{"compound": "In2Ga2NSb3", "space_group": "Cm", "system": "at 3 GPa", "method": "HSE06", "calculated band gap [eV]": 0.00}
{"compound": "Ta2NbSi2", "space_group": "P4/mbm", "method": "PBEsol", "near-Fermi-level density of states (DOS, window half-width ≈ 0.2 eV) [states/eV per atom]": 0.610, "G_Hill [GPa]": 123.8, "Hill Young's modulus E_H [GPa]": 311.9, "second-order elastic constant C11 [GPa]": 381.0, "second-order elastic constant C12 [GPa]": 133.9, "second-order elastic constant C13 [GPa]": 153.5}
{"compound": "RbAgS", "space_group": "P63/mmc", "method": "r²SCAN", "remark": "without LO-TO splitting", "highest phonon wavenumber at q = 0 (without LO–TO splitting) [cm-1]": 193}
{"compound": "tetragonal Cs2Na2Mg4As3P", "space_group": "I4mm, no. 107", "method": "PBEsol", "hole effective mass (harmonic mean over directions) [m_e]": 0.602, "G_Hill [GPa]": 12.00, "Hill Young's modulus E_H [GPa]": 30.44, "ω_max(Γ) of the simulation cell [cm-1]": 347.8, "formation energy referenced to the P4mm phases of CsNaMg2P2 and CsNaMg2As2 [meV per atom]": 5.330, "ν_H": 0.268}
{"compound": "cubic ZrPdAgSn", "space_group": "F-43m, no. 216", "method": "WC", "near-Fermi-level density of states (DOS, window half-width ≈ 0.2 eV) [states/eV per atom]": 0.385, "mean Fermi speed [10⁵ m/s]": 6.110}
{"compound": "ScRhPt2", "space_group": "P4/mmm", "system": "+2% uniaxial strain along [100]", "method": "revTPSS", "near-Fermi-level density of states (DOS, window half-width ≈ 0.2 eV) [states/eV per atom]": 0.811, "mean Fermi speed [10⁵ m/s]": 4.312, "strain-induced change in total energy [meV per atom]": 3.923, "σ (uniaxial, tension positive) [GPa]": 4.415}
{"compound": "MgZnSe2", "space_group": "P3m1", "method": "HSE06", "calculated E_g (direct) [eV]": 2.766}
{"compound": "orthorhombic GaAl2B2N5", "space_group": "Imm2, no. 44", "system": "under 8 GPa", "method": "HSE06", "calculated band gap [eV]": 4.00}
{"compound": "Ru2Al3", "space_group": "I4/mmm", "system": "-2% uniaxial strain along [100]", "method": "PBEsol+DMFT", "largest persistent d-electron local moment in the paramagnet [Bohr magnetons]": 0.021, "largest unscreened (instantaneous) d-shell local moment [Bohr magnetons]": 1.359, "m*/m_band": 1.081}
{"compound": "rhombohedral CsNa2RhCl6", "space_group": "R-3, no. 148", "system": "under 4 GPa", "method": "PBEsol", "static dielectric constant": 4.9}
{"compound": "cubic Co4MnFe3", "space_group": "Im-3m, no. 229", "method": "r2SCAN+rVV10", "total magnetic moment per atom [Bohr magnetons per atom]": 2.36}
{"compound": "hexagonal LaCuAl", "space_group": "P-62m, no. 189", "method": "WC", "near-Fermi-level density of states (DOS, window half-width ≈ 0.2 eV) [states/eV per atom]": 0.650}
{"compound": "orthorhombic BaZrF6", "space_group": "Cmme, no. 67", "method": "r²SCAN", "cell parameter a [Å]": 7.627, "b-axis length [Å]": 11.51, "c-axis length [Å]": 5.469, "crystal density [g/cm3]": 4.740, "mean NN distance [Å]": 2.157, "expt.": "a = 7.681, b = 11.357, c = 5.511 Å (293 K, X-ray diffraction, on the paper's own axes)"}
{"compound": "monoclinic K4Pt2S2TeSe", "space_group": "Cm, no. 8", "method": "PBEsol", "remark": "without LO-TO splitting", "highest phonon wavenumber at q = 0 (without LO–TO splitting) [cm-1]": 314}
{"compound": "ZrNbFe2", "space_group": "P4/mmm", "method": "r²SCAN", "remark": "without LO-TO splitting", "highest phonon wavenumber at q = 0 (without LO–TO splitting) [cm-1]": 233}
{"compound": "CsRbAs2F8", "space_group": "C2", "method": "LDA", "remark": "doubtful", "hole effective mass (harmonic mean over directions) [m_e]": 5.338}